The (110) surface of cobalt metal (Co) (space group Fm-3m) (film thickness 6.1 Å) was studied in PBEsol, where its mean distance to the nearest neighbour equals 2.353 Å, its distance between the film's outermost nuclei equals 4.676 Å and its shortest distance between two atoms equals 2.338 Å.

the hexagonal close-packed iridium(11-20) surface (film thickness 5.5 Å) was studied in LDA, where its density of states within about 0.2 eV of the Fermi level equals 1.714 states/eV per atom.

Within LDA, the neutral oxygen interstitial in GeSiSn (space group P3m1) (cell size N_atoms = 24) (remark: doubtful) is found to have a density of states within about 0.4 eV of the Fermi level of 0.059 states/eV per atom.

Within PBEsol, the AsNbP(100) surface (space group C2/m) (film thickness 16.1 Å) (remark: doubtful: it includes the strain energy of another functional's geometry) is found to have a surface energy of 1.70 J/m2.

Within SevenNet-l3i5+D3(BJ) (machine-learned potential), the β-trigermanium tetranitride(0001) surface (space group P6_3/m) (film thickness 7.7 Å) is found to have a surface energy of 2.28 J/m2.

Experiment gives TiO2 (rutile, P42/mnm) a mean surface energy of 2.2 J/m² (surface enthalpy). Within revPBE, the titanium(IV) oxide-II(100) surface (space group Pbcn) (film thickness 9.1 Å) (remark: doubtful: it includes the strain energy of another functional's geometry) is found to have a surface energy of 0.98 J/m2.

Within PBEsol, the CsCl-type caesium bromide(110) surface (film thickness 9.0 Å) is found to have a surface energy of 0.15 J/m2.

YAlO3 (space group R32) was studied in r2SCAN, where its lattice constant a equals 5.348 Å and its lattice constant c equals 13.76 Å.

Within r2SCAN, GeSi4Sn3 (space group Pm-3m) is found to have a density of states within about 0.4 eV of the Fermi level of 0.576 states/eV per atom and a highest zone-centre vibration of the computed cell of 256.1 cm⁻¹.

Within PBEsol, the (010) surface of arsenopyrite (iron arsenide sulfide) (film thickness 8.4 Å) (remark: doubtful) is found to have a mean distance to the nearest neighbour of 2.183 Å, a distance between the film's outermost nuclei of 7.155 Å and a shortest distance between two atoms of 2.082 Å.

Pb substituting for Ti in Sc3TiN4 (space group Pm-3m) (1 in 4) was studied in PBE, where its lattice constant a equals 4.506 Å, its mean distance from the doped site to its 6 nearest neighbours equals 2.490 Å and its change in volume per atom equals 4.768 %.

the AlAsNi2(010) surface (space group Pmn2_1) (film thickness 10.8 Å) was studied in PBE, where its computed band gap equals 0.00 eV.

Within r2SCAN, NiGa2S4 (space group P-3m1) (remark: not the ground state) is found to have a net moment of 0.29 μB/atom.

O2SnSr (space group P2_1/m) was studied in PBEsol, where its shortest distance between two atoms equals 2.038 Å.

CuPt-ordered GaAlAs2 (space group R3m) was studied in PBE, where its lattice constant a equals 4.057 Å and its lattice constant c equals 19.87 Å.

Within LDA, a nanosheet of S3SeSn2 (space group Pmc2_1) (number of layers: 2) (remark: doubtful) is found to have an electron affinity of 5.90 eV.

Within r2SCAN, AsCdPSn (space group Cc) is found to have an energy of formation of -0.19 eV/atom.

the MgSSeZn(11-20) surface (space group P3m1) (film thickness 4.0 Å) was studied in HSE06@PBE, where its computed band gap equals 4.11 eV.

Within PBEsol, O6PbSnTiZr (space group Pmm2) (remark: doubtful) is found to have a mean electron mass of 0.49 m_e.

Within PBE+D3, Rb4ClF3 (space group Pm-3m) is found to have a shear modulus (Hill average) of 9.93 GPa, a Young's modulus (Hill average) of 25.55 GPa, a highest zone-centre vibration of the computed cell of 209.9 cm⁻¹, an energy of mixing from RbF and RbCl in the Fm-3m structure of 95.22 meV/atom, a Poisson's ratio (Hill average) of 0.287 and a longitudinal speed of sound in a polycrystal of 3.188 km/s.

Experimentally, TlInTe2 (I4/mcm) has a = 8.48, c = 7.189 Å (tetragonal TlSe-type (B37), powder, X-ray diffraction). tetragonal thallium indium telluride (space group I4/mcm) was studied in r2SCAN, where its lattice constant a equals 8.658 Å, its lattice constant c equals 7.281 Å, its density equals 6.990 g/cm³, its mean distance to the nearest neighbour equals 3.035 Å and its shortest distance between two atoms equals 2.833 Å.

Mo2ReS8Ti (space group Pmm2) was studied in PBE (remark: doubtful: it includes the strain energy of another functional's geometry), where its energy of formation equals -0.78 eV/atom.

In experiments on GaSb (F-43m), the band gap is 0.7 eV (zincblende, 300 K). Within r²SCANh, zinc blende gallium(III) antimonide is found to have a computed widest gap near the Fermi level of 0.652 eV and a computed gap between filled and empty levels of 0.652 eV.

Within PBEsol, the (001) surface of Cu2Al3 (space group Immm) (20.8 Å film) is found to have a work function of 4.21 eV.

Within PET-OMat-S (machine-learned potential), the neutral nitrogen interstitial in Si2TiZr (space group Pmn2_1) (32-atom cell, chemical potentials of the pure elements) is found to have a defect formation energy of 0.22 eV.

Within PBE, the HfNTi(010) surface (space group Cmmm) (film thickness 15.1 Å) is found to have a density of states within about 0.2 eV of the Fermi level of 0.772 states/eV per atom.

B2BeMg2O6 (space group Pnn2) was studied in MACE-MPA-0 (machine-learned potential), where its energy of formation equals -2.63 eV/atom.

Within PBE, a neutral Cu interstitial in MgCdSn2O6 (space group R3) (40-atom cell, from the pure elements) is found to have a defect formation energy of 3.07 eV.

Within PBE, M'-lutetium orthotantalate (space group P2/c) (remark: doubtful: it includes the strain energy of another functional's geometry) is found to have an energy of formation of -3.28 eV/atom.

Within AM05, the MoNaOS(11-20) surface (space group R3m) (film thickness 4.6 Å) (remark: doubtful: the cells may differ in a second way, such as a distortion that only some of them made, so their differences needn't come from the stated change) is found to have a density of states within about 0.2 eV of the Fermi level of 0.466 states/eV per atom.

A neutral native zinc interstitial in AsNaZn (space group P4/nmm) (24-atom cell, chemical potentials of the pure elements) was studied in rSCAN (remark: doubtful: it includes the strain energy of another functional's geometry), where its defect formation energy equals 2.57 eV.

the AlAsInP(11-20) surface (space group R3m) (film thickness 16.3 Å) was studied in PBE+D3(BJ), where its computed smallest direct gap equals 1.216 eV.